First-principles data

Crystal & Space group & System & Method & Remark & Highest zone-center phonon frequency [cm-1] & measured \\
\hline
LiInO$_2$ (lithium indate) & R$\bar{3}$m & - & PBEsol & without LO-TO splitting & 812 & - \\
YPt2PbP & P4/nmm & - & PET-MAD-S 1.6 (machine-learned potential) & without LO-TO splitting & 288 & - \\
ordered Cd$_{0.5}$Hg$_{0.5}$S & P$\bar{4}$m2 & shear strain of +4.5% between the [110] and [001] directions & r2SCAN & without LO-TO splitting & 278 & - \\
SiC (carborundum) & R$\bar{3}$m & - & PBE & without LO-TO splitting & 878 & SiC (3C (zinc blende), F-43m): highest zone-centre phonon = 797.5 cm⁻¹ (292 K, FTIR reflectance) \\
tetragonal PbTiO3 & P4mm & at 16 GPa & PBE & without LO-TO splitting & 588 & PbTiO3 (tetragonal, P4mm) at ambient pressure: highest zone-centre phonon = 794 cm⁻¹ (single crystal, A1(LO3) mode, Raman) \\
MgCdSTe & P3m1 & +3% biaxial strain in the (0001) plane & PBE+D3(BJ) & without LO-TO splitting & 348 & - \\
ordered Ga$_{0.5}$Al$_{0.5}$N & P3m1 & uniaxial strain ∥ [0001]: -2.25% & PBE & without LO-TO splitting & 708 & - \\
Ba$_2$NbTiO$_6$ & P4/mmm & - & PBEsol & without LO-TO splitting & 670 & - \\
Na$_2$GeO$_2$ & P2$_1$2$_1$2$_1$ & - & PBEsol & without LO-TO splitting & 672 & - \\
2H delafossite copper indium oxide & - & - & vdW-DF-cx & without LO-TO splitting & 694 & CuInO2 (3-layer polytype, R-3m): highest zone-centre phonon = 678 cm⁻¹ (powder, Raman) \\
NbZrO4 & P-4m2 & - & MACE-MPA-0 (machine-learned potential) & without LO-TO splitting & 566 & - \\
MoS$_2$ (moly disulfide) & - & two-dimensional structure & PET-OMAD-S (machine-learned potential) & without LO-TO splitting & 462 & - \\